Calculated properties

| Crystal | Symmetry | Theory | Result | measured |
|---|---|---|---|---|
| Al2 Bi6 Ca5 | Pbam, #55 | r²SCAN+rVV10 | mean Bader charge (Ca) 1.39 e; mean Bader charge (Al) 1.27 e; mean Bader charge (Bi) -1.58 e | - |
| wurtzite zinc polonide | - | r²SCAN+rVV10 | volume 31.1 Å³ per atom | ZnPo (F-43m): volume = 31.39 Å³/atom (diffraction) |
| Ba8CuAu2 | C2/m | r2SCAN | field gradient Vzz (Cu) -0.74 ×10²¹ V/m²; field gradient's asymmetry (Cu) 0.67; quadrupole coupling size (Cu) 3.91 MHz; highest NQR line (Cu) 2.10 MHz | - |
| Li2RaGeS4 | I-42m | r²SCAN shifted to the HSE06 gap | onset of direct absorption at 1 per μm 4.35 eV; calculated onset above band gap 0.99 eV; onset of direct absorption at 10 per μm 4.67 eV; direct absorption at 589 nm 0.00 per μm; efficiency of an ideal solar cell 0.5 μm thick by direct absorption 0.1 % | - |
| Cr1 In1 S2 | Cm, #8 | HSE06 | calculated least direct gap 1.82 eV | - |
| Au2 Hf3 In3 | P-62m, #189 | r2SCAN | unscreened plasma energy of free electrons 3.28 eV; least unscreened plasma energy over polarisations 2.52 eV; lowest plasmon 13.45 eV; plasmonic quality −ε1/ε2 at 633 nm 0.26; sunlight absorbed by an opaque piece 41 %; daylight through a 10 nm film 25 % | - |
| L21 Ni₂ZrGa | - | r2SCAN | wavelength (dip in reflectance) 500 nm; reflectance (dip in reflectance) 40 % | - |
| zircon-type cerium vanadate | - | r²SCAN+U | volume 14.8 Å³ per atom | volume = 14.73 Å³/atom (diffraction) |
| Au3 Zn1 Zr1 | C2/m, #12 | r2SCAN | interband ε2 (3 eV) 15; interband ε2 (5 eV) 11 | - |
| Rb2CaCdBr6 | P21/c | r²SCAN+rVV10 | electron mass (normal to the ab plane) 0.46 m_e; electron mass (along b) 0.46 m_e; electron mass (along a) 0.54 m_e | - |
| Pd5 Rh1 Te12 | C2/m, #12 | r²SCAN+rVV10 | nearest neighbours (Rh–Te) 2.65 Å; nearest neighbours (Pd–Te) 2.69 Å | - |
| Pd5 Sb1 Tl1 | P4/mmm, #123 | r2SCAN | electrons per atom (filled shells, Pd 4d) 9.4; band centre from the Fermi level (filled shells, Pd 4d) -2.92 eV; electrons per atom (filled shells, Tl 6s) 1.3; band centre from the Fermi level (filled shells, Tl 6s) -7.09 eV; electrons per atom (filled shells, Tl 6p) 1.9; band centre from the Fermi level (filled shells, Tl 6p) -3.67 eV | - |
| Mn1 S4 Yb2 | Fd-3m, #227 | r2SCAN | calculated band gap 0.00 eV | - |
| Co1 La8 Rh2 | C2/m, #12 | r2SCAN | nearest neighbours (La–Co) 2.63 Å; nearest neighbours (La–Rh) 2.87 Å | - |
| Cs2AgZn(SCN)5 | Pmn21 | HSE06 | calculated least direct gap 4.17 eV; calculated band gap with spin-orbit coupling 4.16 eV | - |
| O13 Sc2 Se5 | P-1, #2 | r²SCAN+rVV10 | energy of formation -1.62 eV per atom | - |
| Hf2 Zr7 | P-62m, #189 | r2SCAN | states at the Fermi level per eV per atom of its element (Hf 5d) 0.53; states at the Fermi level per eV per atom of its element (Zr 4d) 1.07 | - |
| La1 Sb3 | Pm-3m, #221 | r²SCAN+rVV10 | shear modulus 16.3 GPa; Young's modulus 45.2 GPa; Poisson ratio 0.38; density 7.51 g/cm³; hydrostatic bulk modulus 64.0 GPa; universal anisotropy index 2.7 | - |
| Na2PdIn8 | P4/mmm | r2SCAN | resistivity times mean free path along worst axis 18.0 ×10⁻¹⁶ Ω m² | - |
| Au1 Hg1 Rb1 Se2 | P2/c, #13 | HSE06 | calculated least direct gap 2.54 eV; calculated band gap with spin-orbit coupling 1.91 eV; calculated least direct gap with spin-orbit coupling 2.51 eV | - |
| Al1 Pd1 Pt1 | P6₃/mmc, #194 | r2SCAN | states at Fermi level with spin-orbit coupling 0.23 per eV per atom | - |
| Tl2CeSmS4 | P2/m | r²SCAN+rVV10 | volume 27.5 Å³ per atom | - |
| Ga9 Pt2 Y3 | Immm, #71 | r2SCAN | unscreened plasma energy of free electrons 4.03 eV; least unscreened plasma energy over polarisations 2.77 eV; lowest plasmon 14.75 eV; sunlight absorbed by an opaque piece 42 %; daylight through a 10 nm film 18 %; width of hyperbolic range 0.00 eV | - |
| MnNbF6 | Fm-3m | r²SCAN+U | mean Bader basin volume (Mn) 10.0 Å³; mean Bader basin volume (Nb) 10.4 Å³; mean Bader basin volume (F) 16.6 Å³ | - |